Q: What does r2SCAN give for SrBe2TiO5 [R3m]?
A: The mass density is 4.22 g/cc, the energy above the lowest-energy combination of other phases is 129 meV/atom and the E_coh per atom is 6.26 eV atom⁻¹.

Q: What does r2SCAN give for BaNi2Ge2 [I4/mmm]?
A: The magnetization M is 0.00 μ_B/atom.

Task: estimate the r2SCAN+U+V result for AgPdF3 [Imma] (element: Pd).
Answer: average Hubbard interaction ⟨U⟩ by the linear-response (LR) method at the r2SCAN level 4.96 eV and mean extended Hubbard parameter V for metal–ligand pairs (r2SCAN, linear response) 1.24 eV

Q: What does r2SCAN give for HfTiNi2 [Amm2]?
A: The magnetization M is 0.00 μ_B/atom.

Task: estimate the r2SCAN result for CuTaS3 [Pnma].
Answer: volume per atom 21.3 Å³ per atom
Measurements on it find a volume of 19.80 Å³/atom (diffraction).

Task: estimate the r2SCAN+rVV10 result for NaH4BO4 [C2].
Answer: calculated direct band gap 6.06 eV

Task: estimate the r2SCAN result for MoNiPt [Imm2].
Answer: magnetization M 0.00 μ_B/atom

Q: What does r2SCAN give for TaMo2B2 [P4/mbm]?
A: The magnetization M is 0.00 μ_B/atom.

Q: What does HSE06 give for K2NaInBi2 [Pmc21]?
A: The calculated band gap is 0.00 eV.

Q: What does r2SCAN give for TiCu2Zn [Fm-3m]?
A: The magnetization M is 0.00 μ_B/atom.

Task: estimate the PBE result for YOsIrB2 [Fdd2].
Answer: elastic shear modulus 51.2 GPa and elastic modulus 141 GPa

Task: estimate the PBEsol result for RbBiMgPdO6 [P312].
Answer: fraction of the positive contribution to thermal expansion canceled by modes with negative Grüneisen parameters at 300 K (PBEsol) 0.0 %

Q: What does r2SCAN+U give for AlCrF5 [Cmmm]?
A: The E_form is -3.30 eV atom⁻¹.

Task: estimate the HSE06 result for AuPO3 [Ima2].
Answer: calculated band gap 3.48 eV

Q: What does HSE06 give for TlAg2AsS4 [I222]?
A: The calculated direct band gap is 1.87 eV.

Q: What does r2SCAN+rVV10 give for Y8P3I8 [P-3m1] (remark: the magnetic order is undecided)?
A: The maximum magnetic moment on an individual atom is 0.34 μ_B, the magnetisation μ0M is 0.03 T, the abs((N_↑ − N_↓)/(N_↑ + N_↓)) at EF is 25 % and the min(E_non-FM) − EFM is 0.0 meV per magnetic atom.

Task: estimate the r2SCAN result for EuLuN2 [P4/nmm].
Answer: maximum magnetic moment on an individual atom 6.17 μ_B, magnetisation μ0M 1.19 T, abs((N_↑ − N_↓)/(N_↑ + N_↓)) at EF 100 % and min(E_non-FM) − EFM 4 meV per magnetic atom

Q: What does r2SCAN give for Co2AlGe2 [P-3m1]?
A: The elastic shear modulus is 74 GPa and the elastic modulus is 192 GPa.

Q: What does r2SCAN give for LiGaTeO5 [P-1]?
A: The volume per atom is 11.6 Å³ per atom.

Q: What does r2SCAN give for MnTe [P4/nmm]?
A: The magnetization M is 0.00 μ_B/atom.

Q: What does r2SCAN give for MgZnHf2N4 [Pm]?
A: The volume per atom is 12.2 Å³ per atom.

Q: What does r2SCAN+rVV10 give for LiDyS2 [R-3m]?
A: The mass density is 4.80 g/cc and the energy above the lowest-energy combination of other phases is 30 meV/atom.

Q: What does r2SCAN give for Lu2O2Se [P-3m1]?
A: The mass density is 9.37 g/cc, the energy above the lowest-energy combination of other phases is -75 meV/atom and the E_coh per atom is 6.69 eV atom⁻¹.

Task: estimate the HSEsol result for Cs3TlAt2I2 [Fm-3m].
Answer: magnetization M 0.00 μ_B/atom